Ce4O4S3 (Pbam): calculated and measured properties

Volume. Calculations give 18.17 Å³/atom with r²SCAN. Measurements give 17.91 Å³/atom (diffraction).